1. orthorhombic Mn$_{2}$Fe$_{3}$O$_{8}$ (Cmce, no. 64): PBE+U formation enthalpy -1.6 eV per atom
2. orthorhombic PbCuOS (Pmmm, no. 47): MACE-MPA-0 (machine-learned potential) formation enthalpy -0.4 eV per atom
3. trigonal HfSeS (P-3m1, no. 164): r²SCAN+rVV10 (remark: without LO-TO splitting) highest optical phonon frequency at Γ 324 cm-1
4. wurtzite AlP (P63mc): GGA-PBE c$_{33}$ 168.9 GPa, c$_{44}$ 37.68 GPa, VRH Poisson's ratio 0.266, Vickers hardness (empirical model) 6.900 GPa, longitudinal sound speed in the polycrystalline material 7.883 km/s, aggregate shear-wave velocity V$_{S}$ 4.452 km/s [observed: AlP (zincblende, F-43m): Knoop hardness = 500 kgf/mm²]
5. monoclinic Hg$_{2}$ZnTe$_{3}$ (C2, no. 5), under biaxial strain of +1% in the (100) plane: r2SCAN meta-GGA E(ε) − E(0) 0.496 meV/atom, mean in-plane normal stress in the tension-positive convention 0.264 GPa
6. AgGaSeTe (Cc), +2.4% biaxial strain in the (001) plane, other dimensions held: GGA-PBE computed bandgap 0.2 eV
7. cubic RuO$_{4}$, under biaxial strain of +1.2% in the (111) plane: r²SCAN+D3(BJ) volume 15 A^3/atom
8. monoclinic TiNbCN (Cm, no. 8), under biaxial strain of +0.75% in the (001) plane: r2SCAN meta-GGA volume 11 A^3/atom
9. cubic Cs$_{2}$LiBiBr$_{6}$ (Fm-3m, no. 225), -1% uniaxial deformation along [111]: GGA-PBEsol (remark: doubtful) m$_{e}$* 0.48 m_e
10. cubic K$_{2}$TaNbO$_{6}$ (Fm-3m, no. 225): GGA-PBEsol formation enthalpy -2.7 eV per atom
11. HgMn6VO12 (P-1): PBE+U magnetic moment 1.2 μB/atom
12. TaNbC2 (Pmm2): PET-OMat-S (machine-learned potential) frequency of the lowest Γ-point optical mode (negative values denote imaginary frequencies) 62.26 cm-1
13. hexagonal ReRh$_{3}$ (P6$_{3}$/mmc, no. 194): RPBE average DOS within approximately ±0.2 eV of the Fermi level 1.137 states/eV per atom
14. cubic FePtNi$_{6}$ (Fm-3m, no. 225): GGA-PBEsol lattice parameter a 7.101 Å, crystal density 11.19 g/cm^3, mean NN distance 2.511 Å
15. orthorhombic ZrTi$_{2}$TaVN$_{5}$ (Imm2, no. 44), under uniaxial strain of -4.5% in the [001] direction, other dimensions fixed: DFT-LDA magnetic moment 0.0 μB/atom
16. 3R-WS$_{2}$, under biaxial strain of -4.5% in the (0001) plane: DFT-LDA computed E$_{g}$^dir 1.983 eV [observed: unstrained WS2 (3R, R3m): smallest direct gap = 2.06 eV (77 K, A exciton transition energy, exciton binding not added)]
17. trigonal In$_{2}$Ga$_{3}$AlN$_{6}$ (P3m1, no. 156), under biaxial strain of +0.8% in the (11-20) plane: PET-MAD-S 1.6 (machine-learned potential) E(ε) − E(0) 1.674 meV/atom, mean in-plane normal stress in the tension-positive convention 2.670 GPa
18. rhombohedral Mn$_{2}$FeTe$_{3}$ (R-3c, no. 167), P = 4 GPa: revPBE average DOS within approximately ±0.4 eV of the Fermi level 1.048 states/eV per atom, spin polarisation in the vicinity of the Fermi level -29.75 %, max. atomic spin moment m$_{s}$ 2.135 μ_B
19. tetragonal BaTiO3 (P4mm): PET-OMat-S (machine-learned potential) volume 14 A^3/atom [observed: volume = 12.86 Å³/atom (diffraction)]
20. rock-salt CdTe (Fm-3m, no. 225), -0.75% uniaxial deformation along [110]: GGA-PBEsol volume 27 A^3/atom [observed: unstrained CdTe (F-43m): volume = 34.01 Å³/atom (diffraction)]
21. tetragonal Pb$_{3}$Cd$_{3}$S$_{2}$Se$_{4}$ (P4mm, no. 99): GGA-PBE formation enthalpy -0.5 eV per atom
22. rhombohedral Al$_{2}$PAs (R3m, no. 160), -1.5% uniaxial deformation along [11-20]: GGA-PBE mean transverse strain ε$_{trans}$ 0.364 %
23. monoclinic NbTiV$_{2}$O$_{8}$ (Pm, no. 6): WC formation enthalpy -2.8 eV per atom
24. trigonal WMoS$_{3}$Se (P3m1, no. 156), under biaxial strain of -1.5% in the (0001) plane: PBE+D3(BJ) out-of-plane strain ε$_{⊥}$ for the (0001) orientation 0.520 %